{"formula": "HfWCSi", "sg": "R3m", "xc": "PET-OMAD-S (machine-learned potential)", "C44 [GPa]": 6.67, "Poisson's ratio (Hill)": 0.438}
{"formula": "β-LiAl", "sg": "Fd-3m", "xc": "DFT (PBE)", "electronic density of states near the Fermi level (within about 0.2 eV) [states/eV per atom]": 0.182, "average Fermi velocity [10⁵ m/s]": 5.397}
{"formula": "Pb2ZrGeO6", "sg": "Amm2", "xc": "DFT (PBEsol)", "hole effective mass (harmonic mean over directions) [m₀]": 0.524}
{"formula": "RhCuAl3", "sg": "P-3m1", "xc": "SevenNet-l3i5 (machine-learned potential)", "remark": "without LO-TO splitting", "highest-frequency Γ mode without LO–TO splitting [cm-1]": 367}
{"formula": "SiMoO5", "sg": "Amm2", "xc": "DFT (PBE)", "calculated electronic band gap [eV]": 0.00}
{"formula": "GaAl2As3", "sg": "Imm2", "case": "-2.4% [100] uniaxial strain", "xc": "DFT (PBEsol)", "calculated electronic band gap [eV]": 1.15}
{"formula": "Sn4S5Se3", "sg": "P3m1", "case": "lattice parameters set to W4S5Se3 values", "xc": "optB88-vdW", "calculated electronic band gap [eV]": 0.00, "experiment": "unstrained SnS1.25Se0.75 (alloy, P-3m1): optical gap 1.71 eV (300 K, piezoreflectance)"}
{"formula": "AgY2Ge2", "sg": "P4/mbm", "xc": "WC", "remark": "doubtful: it includes the strain energy of another functional's geometry", "E_form [eV per atom]": -0.78}
{"formula": "Si2CGe", "sg": "P-4m2", "case": "+2% biaxial strain parallel to (001), zero out-of-plane strain", "xc": "DFT-LDA", "electronic density of states near the Fermi level (within about 0.2 eV) [states/eV per atom]": 0.170, "strain energy per atom [meV atom⁻¹]": 9.725, "average of the two in-plane principal stresses (tension taken as positive) [GPa]": 5.040}
{"formula": "RbLiTaNbO6", "sg": "R3m", "xc": "DFT (PBE)", "remark": "doubtful: it includes the strain energy of another functional's geometry", "E_form [eV per atom]": -2.53}
{"formula": "ZrWTe8", "sg": "P422", "xc": "r2SCAN meta-GGA", "remark": "doubtful: it includes the strain energy of another functional's geometry", "E_form [eV per atom]": -0.30}
{"formula": "Pb2FeNbO6", "sg": "Pmm2", "case": "non-spin-polarized", "xc": "DFT (PBEsol)", "lattice parameter along the a axis [angstrom]": 3.926, "b [angstrom]": 7.767, "c [angstrom]": 3.953, "ρ [g/cm³]": 9.081, "average nearest-neighbor distance ⟨d_NN⟩ [angstrom]": 2.042, "experiment": "PbNb0.5Fe0.5O3 (alloy, rhombohedral perovskite, R3m): density 8.47 g/cm³ (ceramic, 298 K, X-ray density, X-ray diffraction)"}